{"compound": "zinc telluride", "space_group": "F4̄3m", "measured": "band gap 2.25 eV (sphalerite, at Γ)", "method": "GW (G₀W₀@PBE)", "theoretical bandgap [eV]": 2.29}
{"compound": "In4GaPAs4", "space_group": "I4mm", "method": "GGA-PBE", "theoretical bandgap [eV]": 0.00}
{"compound": "B2 nickel monoaluminide", "system": "at the lattice parameters of IrAl", "measured": "unstrained NiAl (CsCl structure, Pm-3m): band gap 0 eV (metallic, no gap)", "method": "GGA-PBEsol", "theoretical bandgap [eV]": 0.00}
{"compound": "Cd2SSe", "space_group": "P3m1", "system": "-1.5% uniaxial strain along [0001]", "method": "MS2", "theoretical bandgap [eV]": 1.05}
{"compound": "TaTi₂NbO₈ (tantalum titanium niobium oxide)", "space_group": "Pmmm", "method": "r²SCAN", "theoretical bandgap [eV]": 0.00}
{"compound": "In2Al2PBi3", "space_group": "Pmm2", "system": "-1.2% biaxial strain in the (010) plane", "method": "DFT-LDA", "theoretical bandgap [eV]": 0.00}
{"compound": "HfTi2VO8", "space_group": "P2", "system": "+1.6% biaxial strain in the (010) plane", "method": "GGA-PBEsol", "theoretical bandgap [eV]": 0.00}
{"compound": "Al5P3As2", "space_group": "Imm2", "method": "PBE0+D4", "theoretical bandgap [eV]": 2.71}
{"compound": "SnSi₃C₄", "space_group": "P3m1", "system": "biaxially strained by -1.5% in the (0001) plane", "method": "PBE0", "theoretical bandgap [eV]": 2.43}
{"compound": "GeSi2C2Sn", "space_group": "P3m1", "method": "DFT-LDA", "theoretical bandgap [eV]": 0.00}
{"compound": "Ni-Au-In compound NiAuIn₂", "space_group": "P2/m", "method": "r²SCAN", "theoretical bandgap [eV]": 0.00}
{"compound": "SrPbTi₂O₆ (strontium lead titanium oxide)", "space_group": "I4mm", "measured": "Pb0.5Sr0.5TiO3 (alloy): optical gap 3.55 eV (film)", "method": "GW (G₀W₀@PBE)", "theoretical bandgap [eV]": 3.52}
{"compound": "wurtzite gallium nitride", "system": "biaxially strained by +3% in the (112̄0) plane", "measured": "unstrained GaN (2H, P63mc): band gap 3.5 eV (2 K, gap at Gamma)", "method": "GW (G₀W₀@PBE)", "theoretical bandgap [eV]": 2.08}
{"compound": "HT-lithium cobalt oxide", "method": "GW (G₀W₀@PBEsol)", "theoretical bandgap [eV]": 1.75}
{"compound": "orthorhombic magnesium germanium nitride", "space_group": "Pna2₁", "measured": "MgGeN2 (Pna21): band gap 4.28 eV (film, optical transmittance)", "method": "LAK", "theoretical bandgap [eV]": 3.74}
{"compound": "InGaAl₂Sb₄ (indium gallium aluminum antimonide)", "space_group": "Cm", "method": "DFT-LDA", "theoretical bandgap [eV]": 0.29}